{"compound": "ceria (CeO2)", "space_group": "Fm-3m", "system": "-1.5% biaxial strain in the (110) plane", "method": "revTPSS", "volume [Å³ per atom]": 13, "lab value": "unstrained CeO2 (Fm-3m): volume 13.20 Å³/atom (diffraction)"}